According to RPBE+D3, a sheet of 4H-PbI2 (P63mc) (1 layer) has an electron affinity of 3.6 eV.
At the DFT (PBEsol) level, the point defect Bi_Sb in semi-Heusler MnCuSb (site fraction 1/8) (remark: not the ground state) shows a lattice constant a of 5.996 Å, a mean distance from the doped site to its 4 nearest neighbours of 2.648 Å and a change in volume per atom of 1.168 %.
At the hybrid DFT (HSE06) level, YNbO4 (P21) shows a computed widest gap near the Fermi level of 4.273 eV and a computed gap between filled and empty levels of 4.273 eV. In the lab, YNbO4 (monoclinic fergusonite, C2/c) shows a band gap of 4.56 eV (powder, 300 K, diffuse reflectance).
At the MACE-MPA-0 (machine-learned potential) level, the point defect Pb_Ti (site 1 of 2) in zirconium titanium nitride Zr₄Ti₄N₅ (P4̄m2) (site fraction 1/8) shows a substitution energy of 2.1 eV.
At the rev-vdW-DF2 level, 2H-WTe2 (P63/mmc) shows a computed smallest direct gap of 1.005 eV.
At the DFT (r2SCAN) level, a neutral H interstitial in Zr2CS MAX phase (P63/mmc) (32-atom cell, from the pure elements) (remark: doubtful: it includes the strain energy of another functional's geometry) shows a formation energy of 1.3 eV.
At the DFT (PBEsol) level, a (112̄0)-oriented surface of titanium tantalum carbide TiTaC₂ (R3̄m) (slab thickness = 7.7 Å) shows a mean distance to the nearest neighbour of 2.114 Å, a distance between the film's outermost nuclei of 6.178 Å and a shortest distance between two atoms of 2.039 Å.
At the DFT (PBE) level, V substituting for Ta in TaNbN2 (P-6m2) (1 in 9) (remark: doubtful: it includes the strain energy of another functional's geometry) shows a substitution energy of 0.0 eV.
At the PBE+D3(BJ) level, a freestanding sheet of zirconium molybdenum oxide ZrMo₂O₈ (P3̄m1) (1-layer) shows an electron affinity of 5.5 eV.
According to DFT (PBE), L11 PtCu (R-3m) has a density of states within about 0.4 eV of the Fermi level of 0.529 states/eV per atom.
At the PBE0@PBE level, a (112̄0)-oriented surface of ordered Cd₀.₅Zn₀.₅Te (R3m) (slab thickness = 6.8 Å) shows an electron affinity of 3.2 eV.
At the DFT (LDA) level, the neutral point defect v_Cu in intermetallic CuAl₃ (C2/m) (periodic cell with 48 atoms) shows a density of states within about 0.4 eV of the Fermi level of 0.338 states/eV per atom.
According to DFT (PBE), the (010) surface of Ga3AlAs2P2 (Cm) (9.8 Å film) has a computed smallest direct gap of 1.247 eV.
According to optB88-vdW, a (010) slab of intermetallic NiCu₅ (approx. thickness 11 Å, Ag instead of the outermost Cu) has a work function of 4.4 eV.
According to MACE-MPA-0 (machine-learned potential), the indium gallium aluminum oxide In₂GaAlO₆ (R3) has a bulk modulus of 168 GPa.
At the DFT (PBEsol) level, Zr substituting for Pb in Rb2PbCl6 (Fm-3m) (1 in 4) shows a computed widest gap near the Fermi level of 1.464 eV and a computed gap between filled and empty levels of 1.464 eV.